Simulation summary

PET-OMAD-S (machine-learned potential) gives InAl7N5AsP2 (space group Pm, monoclinic) (uniaxial strain ε = -2% along [010]) a mean atomic volume of 14 Å3/atom.

OFR2 gives NiCuGa (space group Amm2) a mean atomic volume of 14 Å3/atom.

optB86b-vdW predicts that Li2SrSiS4 (space group I-42m, tetragonal) has a mean atomic volume of 20 Å3/atom.

DFT (LDA) predicts that vacancy-ordered double perovskite Rb2SnCl6 (space group Fm-3m) has a mean atomic volume of 26 Å3/atom. Experimentally, Rb2SnCl6 (Fm-3m) has a volume of 28.94 Å³/atom (diffraction).